Simulation summary

Crystal & Space group & System & Theory & Remark & Mean atomic volume [Å³/atom] & experiment \\
\hline
MgZn$_{2}$O$_{3}$ & Cm & Cm-ordered, unlike-pair fraction 39% & PBE & - & 12.3 & - \\
AuGa3 & Pm-3n & at 2.5 GPa & vdW-DF-cx & - & 17.7 & - \\
La$_{2}$InPbSi$_{2}$ & Imm2 & - & PBEsol & - & 26.0 & - \\
cubic PdSe$_{2}$ & - & - & r²SCAN & - & 20.2 & PdSe2 (Pbca): volume = 21.20 Å³/atom (diffraction) \\
monoclinic Gd$_{2}$O$_{3}$ & - & (001)-plane biaxial strain: -2.4% & PBEsol & - & 13.7 & unstrained Gd2O3 (Ia-3): volume = 15.80 Å³/atom (293 K, diffraction) \\
MgCu$_{2}$SnS$_{4}$ & I$\bar{4}$ & uniaxial strain ∥ [001]: -0.75% & CHGNet 0.3.0 (machine-learned potential) & - & 20.9 & - \\
Mn$_{3}$GaN & Pm$\bar{3}$m & - & SCAN & doubtful & 11.9 & volume = 11.85 Å³/atom (diffraction) \\
KAgPdBr4 & Pmmm & - & LDA & - & 26.7 & - \\
wurtzite CdSe & P6$_{3}$mc & - & r²SCAN & - & 28.9 & volume = 28.05 Å³/atom (diffraction) \\
alpha-Ti & P6$_{3}$/mmc & uniaxial strain ∥ [11$\bar{2}$0]: +1.5% & PET-OMat-S (machine-learned potential) & - & 17.5 & unstrained Ti (P63/mmc): volume = 17.66 Å³/atom (diffraction) \\
KBr & Pm-3m & - & PBEsol & - & 30.1 & KBr (Fm-3m): volume = 35.94 Å³/atom (diffraction) \\
ScAgTi$_{2}$O$_{6}$ & I$\bar{4}$2m & - & PBE & - & 11.0 & - \\